Computed values

r2SCAN meta-GGA run on USbTe [P4/nmm, tetragonal] finished: C13 = 31.97 GPa, C33 = 108.0 GPa, C44 = 37.24 GPa, max. atomic spin moment ms = 2.642 Bohr magnetons, Poisson's ratio (Hill) = 0.233; vs lab value: ordered moment = 1.93 μB (tetragonal P4/nmm, single crystal, for U, magnetization)